At the TM level, Ta2WMoC4 (Pmm2) shows a near-Fermi-level density of states (DOS, window half-width ≈ 0.2 eV) of 0.542 states/eV per atom.
According to HSE, GaB$_{2}$ (P6/mmm) has a near-Fermi-level density of states (DOS, window half-width ≈ 0.2 eV) of 0.129 states/eV per atom.
According to r²SCAN, BaZnGa2Al (I-4m2) (+1% uniaxial strain along [001]) has a near-Fermi-level density of states (DOS, window half-width ≈ 0.2 eV) of 0.317 states/eV per atom, an elastic strain energy of 0.439 meV per atom and a uniaxial normal stress (compression negative) of 0.629 GPa.
At the LDA level, ZrRu$_{2}$Ge (Fm$\bar{3}$m) shows a near-Fermi-level density of states (DOS, window half-width ≈ 0.2 eV) of 0.083 states/eV per atom.
According to r2SCAN+rVV10, MoPtSe$_{4}$ (P$\bar{6}$m2) has a near-Fermi-level density of states (DOS, window half-width ≈ 0.2 eV) of 0.518 states/eV per atom.
At the optB86b-vdW level, Al$_{3}$Sc$_{2}$Au$_{2}$Zn (P$\bar{4}$m2) shows a near-Fermi-level density of states (DOS, window half-width ≈ 0.2 eV) of 0.391 states/eV per atom.
At the MS0 level, Cu$_{3}$Ir$_{4}$Ge$_{2}$ (P$\bar{3}$m1) shows a near-Fermi-level density of states (DOS, window half-width ≈ 0.2 eV) of 0.517 states/eV per atom.
At the HSE level, CoTeI (Pmmn) (uniaxial strain ∥ [100]: +2.4%) shows a near-Fermi-level density of states (DOS, window half-width ≈ 0.2 eV) of 0.196 states/eV per atom.
According to GGA-PBEsol, TiIrRhCd (F-43m) has a near-Fermi-level density of states (DOS, window half-width ≈ 0.2 eV) of 0.237 states/eV per atom, a mean magnitude of the group velocity on the Fermi surface of 3.807 10⁵ m/s, a Hill shear modulus of 71.73 GPa, a Young's modulus (Voigt–Reuss–Hill average) of 193.6 GPa, a Hill-averaged Poisson ratio of 0.349 and a longitudinal sound velocity v$_{l}$ (polycrystalline) of 4.976 km/s.
According to HSE, CuHf$_{3}$N$_{4}$ (Pm$\bar{3}$m) has a near-Fermi-level density of states (DOS, window half-width ≈ 0.2 eV) of 0.254 states/eV per atom, a Hill shear modulus of 151.3 GPa, a Young's modulus (Voigt–Reuss–Hill average) of 381.2 GPa, an elastic stiffness coefficient c$_{11}$ of 484.2 GPa, an elastic stiffness coefficient c$_{12}$ of 154.4 GPa and an elastic stiffness coefficient c$_{44}$ of 142.9 GPa.
According to PBEsol+U, EuTi2Ir2 (I4/mmm) (on the lattice of CaTi2Ir2) has a near-Fermi-level density of states (DOS, window half-width ≈ 0.2 eV) of 0.858 states/eV per atom, a DOS spin polarization near E$_{F}$ of 14.37 % and a largest single-site spin moment (m$_{max}$) of 6.706 μB.
At the HISS level, WVC$_{2}$ (Pmm2) shows a near-Fermi-level density of states (DOS, window half-width ≈ 0.2 eV) of 0.487 states/eV per atom, a mean magnitude of the group velocity on the Fermi surface of 3.644 10⁵ m/s, a Hill shear modulus of 223.0 GPa, a Young's modulus (Voigt–Reuss–Hill average) of 558.6 GPa, a Hill-averaged Poisson ratio of 0.253 and a longitudinal sound velocity v$_{l}$ (polycrystalline) of 7.742 km/s.
According to HSE, RuRhP (F-43m) has a near-Fermi-level density of states (DOS, window half-width ≈ 0.2 eV) of 0.660 states/eV per atom and a mean magnitude of the group velocity on the Fermi surface of 6.472 10⁵ m/s.
According to LDA, TaMoN (P4/nmm) has a near-Fermi-level density of states (DOS, window half-width ≈ 0.2 eV) of 0.248 states/eV per atom.
At the GGA-PBEsol level, CaAu5Zn (I-4m2) (on the lattice of SrAu5Zn) (remark: doubtful) shows a near-Fermi-level density of states (DOS, window half-width ≈ 0.2 eV) of 0.390 states/eV per atom.
According to r²SCAN, La3In2Ga (P-3m1) (-0.75% uniaxial strain along [11-20]) has a near-Fermi-level density of states (DOS, window half-width ≈ 0.2 eV) of 0.493 states/eV per atom, an elastic strain energy of 0.322 meV per atom and a uniaxial normal stress (compression negative) of -0.445 GPa.
At the TM level, MgRhGa (P$\bar{6}$2m) shows a near-Fermi-level density of states (DOS, window half-width ≈ 0.2 eV) of 0.382 states/eV per atom.
At the HSE level, NbW$_{3}$Ti$_{2}$C$_{3}$ (P3m1) shows a near-Fermi-level density of states (DOS, window half-width ≈ 0.2 eV) of 0.354 states/eV per atom.
According to r²SCAN, Pd$_{3}$Au (I4/mmm) (remark: doubtful) has a near-Fermi-level density of states (DOS, window half-width ≈ 0.2 eV) of 1.512 states/eV per atom and a mean magnitude of the group velocity on the Fermi surface of 2.452 10⁵ m/s.
At the LDA level, TiHf$_{2}$CN$_{2}$ (I4mm) shows a near-Fermi-level density of states (DOS, window half-width ≈ 0.2 eV) of 0.314 states/eV per atom.
At the HSE level, ScIn$_{3}$ (I4/mmm) (constrained to the YIn$_{3}$ lattice) shows a near-Fermi-level density of states (DOS, window half-width ≈ 0.2 eV) of 0.490 states/eV per atom and a mean magnitude of the group velocity on the Fermi surface of 8.146 10⁵ m/s.
According to LDA, molybdenum diphosphide (Cmc2$_{1}$) (under +4.5% shear between [001] and [010]) has a near-Fermi-level density of states (DOS, window half-width ≈ 0.2 eV) of 0.179 states/eV per atom, an elastic strain energy of 14.67 meV per atom and a τ$_{shear}$ of 7.282 GPa.
At the vdW-DF-cx level, Rh$_{2}$CuV (Fm$\bar{3}$m) (constrained to the Rh$_{2}$CuPb lattice) (remark: doubtful: the average over energy may be far from the value at the Fermi level itself, and can even change the other way) shows a near-Fermi-level density of states (DOS, window half-width ≈ 0.2 eV) of 0.615 states/eV per atom.
According to GGA-PBEsol, MgTiAu$_{2}$ (P6$_{3}$/mmc) (constrained to the MgScAu$_{2}$ lattice) has a near-Fermi-level density of states (DOS, window half-width ≈ 0.2 eV) of 0.700 states/eV per atom.
At the GGA-PBEsol level, ScNiPdIn (F-43m) shows a near-Fermi-level density of states (DOS, window half-width ≈ 0.2 eV) of 0.558 states/eV per atom, a mean magnitude of the group velocity on the Fermi surface of 5.526 10⁵ m/s, a Hill shear modulus of 46.42 GPa, a Young's modulus (Voigt–Reuss–Hill average) of 125.0 GPa, a Hill-averaged Poisson ratio of 0.346 and a longitudinal sound velocity v$_{l}$ (polycrystalline) of 4.835 km/s.
According to BEEF-vdW, Ag$_{2}$Tl (Cm) has a near-Fermi-level density of states (DOS, window half-width ≈ 0.2 eV) of 0.419 states/eV per atom.
At the LDA level, Ru$_{2}$NiCu (R$\bar{3}$m) shows a near-Fermi-level density of states (DOS, window half-width ≈ 0.2 eV) of 1.263 states/eV per atom and a mean magnitude of the group velocity on the Fermi surface of 3.213 10⁵ m/s.
According to TM, InTe (Fm-3m) (+1.2% biaxial strain in the (111) plane) has a near-Fermi-level density of states (DOS, window half-width ≈ 0.2 eV) of 0.477 states/eV per atom, a mean magnitude of the group velocity on the Fermi surface of 9.551 10⁵ m/s, an elastic strain energy of 1.380 meV per atom and a ⟨σ$_{∥}$⟩ (tension positive) of 0.579 GPa.
At the r2SCAN+SOC level, Heusler MnPd$_{2}$In shows a near-Fermi-level density of states (DOS, window half-width ≈ 0.2 eV) of 0.415 states/eV per atom, a largest single-site spin moment (m$_{max}$) of 4.180 μB and a largest magnitude of the atomic orbital moment μ$_{L}$ of 0.008 μB. As measured, MnPd2In (Fm-3m) has an ordered moment of 4.3 μB (powder, for Mn, neutron diffraction).
According to TM, MgY3N (Pm-3m) has a near-Fermi-level density of states (DOS, window half-width ≈ 0.2 eV) of 1.139 states/eV per atom.
According to SCAN, HfTa2 (P-6m2) (on the lattice of HfZr2) has a near-Fermi-level density of states (DOS, window half-width ≈ 0.2 eV) of 1.193 states/eV per atom and a mean magnitude of the group velocity on the Fermi surface of 3.378 10⁵ m/s.
At the rev-vdW-DF2 level, Sc6Al2CN (Fm-3m) shows a near-Fermi-level density of states (DOS, window half-width ≈ 0.2 eV) of 0.339 states/eV per atom.